Superconducting temperature, by material and method

kotulskite (PdTe). Calculations give 3 K with isotropic Eliashberg theory in PBEsol, 4.2 K with anisotropic Eliashberg theory in r2SCAN and 4 K with r²SCAN. Measurements give 3.85 K (B8_1) and 4.25 K (roughly, by specific heat, on a single crystal).

Cr3Si-type Nb3Rh. Calculations give 0.59 K with r2SCAN, by McMillan's formula, 0.6 K with r2SCAN, by Allen and Dynes formula and 0.54 K with r²SCAN. In the lab it is 2.64 K (A15) and 2.5 K.

YPd2B2C (I4/mmm). Calculations give 20.8 K with isotropic Eliashberg theory in PBEsol and 22.1 K with anisotropic Eliashberg theory in PBEsol. Measurements give 23 K and 23.2 K (tetragonal).

A15 Nb3Pt. Calculations give 27 K with r²SCAN, 22 K with r2SCAN, by McMillan's formula and 27 K with r2SCAN, by Allen and Dynes formula. Experiment gives 10.9 K (A15), 10.6 K (A-15) and 10.55 K (A15, polycrystal, midpoint, ordered by annealing at 900 C, before irradiation).

NbO (Pm-3m). Calculations give 3.2 K with anisotropic Eliashberg theory in r2SCAN, 2.4 K with r²SCAN and 1.4 K with isotropic Eliashberg theory in PBEsol. In the lab it is 1.25 K (NaCl type with ordered vacancies, broad transition), 1.3 K (NaCl type), 1.2 K (NaCl-related, ordered vacancies) and 1.4 K (roughly, on a bulk sample).

KBi2 (Fd-3m). Calculations give 3.1 K with anisotropic Eliashberg theory in PBEsol and 3 K with isotropic Eliashberg theory in PBEsol. In the lab it is 3.58 K.

A15 V3Ir. Calculations give 0 K with PBEsol + SOC, 0 K with r²SCAN and 0 K with Eliashberg theory (on r2SCAN's linear response, with PBEsol's spin-orbit correction), by isotropic Eliashberg theory. Experiment gives 1.39 K (A15), 1.71 K (A15) and 1.7 K (A15).

RhAs (Pnma). Calculations give 0.6 K with isotropic Eliashberg theory in r2SCAN, 0.54 K with r²SCAN and 0.62 K with r2SCAN, by Allen and Dynes formula. Experiment gives 0.58 K (B31).